Task: estimate the PBEsol result for η-Hf₃N₂ in R-3m.
Answer: cell volume per atom 13.6 Å3/atom

Task: estimate the PBEsol result for PtSrAs in P-6m2.
Answer: cell volume per atom 23.1 Å3/atom

Task: estimate the SevenNet-0 (machine-learned potential) result for LiCd2GaS4 in I-42m.
Answer: cell volume per atom 23.4 Å3/atom

Task: estimate the rMS-RPBEl result for MoW₅N₆ in P3m1.
Answer: cell volume per atom 11.7 Å3/atom

Q: What does EAM (force field) give for Mo2W7 in P-3m1?
A: The cell volume per atom is 15.9 Å3/atom.

Task: estimate the SevenNet-l3i5 (machine-learned potential) result for PbSnAu₂Na₂O₄ in C2 (remark: doubtful: it relaxed to a cell whose proportions differ from the given one's by over 8%).
Answer: cell volume per atom 16.1 Å3/atom

Q: What does MS-B86bl give for MoW₂Ta₂ in C2/m?
A: The cell volume per atom is 16.4 Å3/atom.

Q: What does PBEsol give for B₃As₂Sb in I-4m2 (-1% (001) biaxial strain)?
A: The cell volume per atom is 14.7 Å3/atom.

Task: estimate the PET-MAD-S 1.6 (machine-learned potential) result for BeZnSi₂Bi₄ in I-4.
Answer: cell volume per atom 29.0 Å3/atom

Task: estimate the PBEsol result for InMgNiRh in Pmmm.
Answer: cell volume per atom 14.8 Å3/atom

Task: estimate the optB86b-vdW result for SiSTe in R-3m (+1.5% biaxial strain in the (0001) plane).
Answer: cell volume per atom 23.0 Å3/atom

Task: estimate the optB86b-vdW result for PbK₂Cl₆ in P-3m1.
Answer: cell volume per atom 27.9 Å3/atom

Q: What does SCAN give for AgICl₆ in Fm-3m?
A: The cell volume per atom is 33.6 Å3/atom.

Q: What does LDA give for Cs₃BS₂O in Pm?
A: The cell volume per atom is 42.1 Å3/atom.

Task: estimate the rSCAN result for AgLiTe in Cmme.
Answer: cell volume per atom 27.1 Å3/atom

Task: estimate the PBEsol result for MgZn2Se3 in P-4m2.
Answer: cell volume per atom 23.6 Å3/atom

Task: estimate the LDA result for ordered In₀.₅Ga₀.₅S in R3m (uniaxial strain ε = -0.5% along [0001]).
Answer: cell volume per atom 22.6 Å3/atom

Task: estimate the r2SCAN result for GaCoGe in F-43m.
Answer: cell volume per atom 14.5 Å3/atom

Q: What does HSE06 give for ordered Zn₀.₄Cd₀.₆S₀.₂Se₀.₈ in Imm2 (+0.75% (001) biaxial strain)?
A: The cell volume per atom is 26.0 Å3/atom.

Task: estimate the PBEsol result for Al₂B₃N₅ in R3m.
Answer: cell volume per atom 7.7 Å3/atom

Task: estimate the r2SCAN+SOC result for MgPd5 in Cmmm (-1.2% biaxial strain in the (001) plane).
Answer: cell volume per atom 14.9 Å3/atom

Q: What does PBEsol give for Y₃SbBi₂ in P-3m1?
A: The cell volume per atom is 29.7 Å3/atom.

Task: estimate the PET-OMAD-S (machine-learned potential) result for PbSnCaTe₃ in Imm2.
Answer: cell volume per atom 32.2 Å3/atom

Q: What does optB86b-vdW give for Mo₂WSTe₃Se₂ in Cm?
A: The cell volume per atom is 23.0 Å3/atom.

Task: estimate the MACE-MPA-0 (machine-learned potential) result for CuNaC₂ in P4/mmm (uniaxial strain ε = +0.5% along [100]).
Answer: cell volume per atom 17.8 Å3/atom

Q: What does SevenNet-0 (machine-learned potential) give for InGeSbI₆ in P312?
A: The cell volume per atom is 44.9 Å3/atom.

Q: What does r2SCAN+rVV10 give for V3S5Se in Cm?
A: The cell volume per atom is 17.5 Å3/atom.

Task: estimate the MACE-MPA-0+D3(BJ) (machine-learned potential) result for ordered Ga₀.₄Al₀.₆As₀.₆Sb₀.₄ in Imm2.
Answer: cell volume per atom 25.0 Å3/atom

Q: What does r2SCAN+SOC give for BaPtSn3 in I4mm?
A: The cell volume per atom is 27.1 Å3/atom.

Task: estimate the PBEsol result for CuAgZn in I4mm.
Answer: cell volume per atom 13.8 Å3/atom

Experimentally, unstrained WC (P-6m2) has a volume of 10.38 Å³/atom (300 K, diffraction).
Task: estimate the PET-MAD-S 1.6 (machine-learned potential) result for hexagonal WC in P-6m2 (-3% (11-20) biaxial strain).
Answer: cell volume per atom 10.1 Å3/atom

Q: What does SevenNet-l3i5+D3(BJ) (machine-learned potential) give for Ge2SSe3 in Cm (-1.2% biaxial strain in the (001) plane) (remark: doubtful: it relaxed to a cell whose proportions differ from the given one's by over 8%)?
A: The cell volume per atom is 26.2 Å3/atom.